Simulation summary

formula; space group; method; K0 [GPa]; lab value
orthorhombic perovskite TbRhO3; -; r2SCAN+U; 209; -
2H delafossite CuAlO2; -; r2SCAN+U+rVV10; 189; CuAlO2 (R-3m): bulk modulus = 200 GPa (high-pressure X-ray diffraction)
fluorite-type NiSi2; -; r2SCAN; 163; -
B19 MgCd; -; r2SCAN; 51; -
UN2; Fm-3m; r2SCAN; 270; -
Nb1 O4 Ru1; #109; r2SCAN; 249; -
C1 F5 N1 S2; #2; r2SCAN+rVV10; 11; -
B2 Ru3 Y1; #191; r2SCAN; 236; -
Li7TaO6; P1; r2SCAN; 100; -
Fe3(SO4)4·2H2O; #14; r2SCAN+U; 57; -
Sr2Ni5Cu12; R-3m; r2SCAN; 114; -
Ca4TeS3; Pm-3m; r2SCAN; 53; -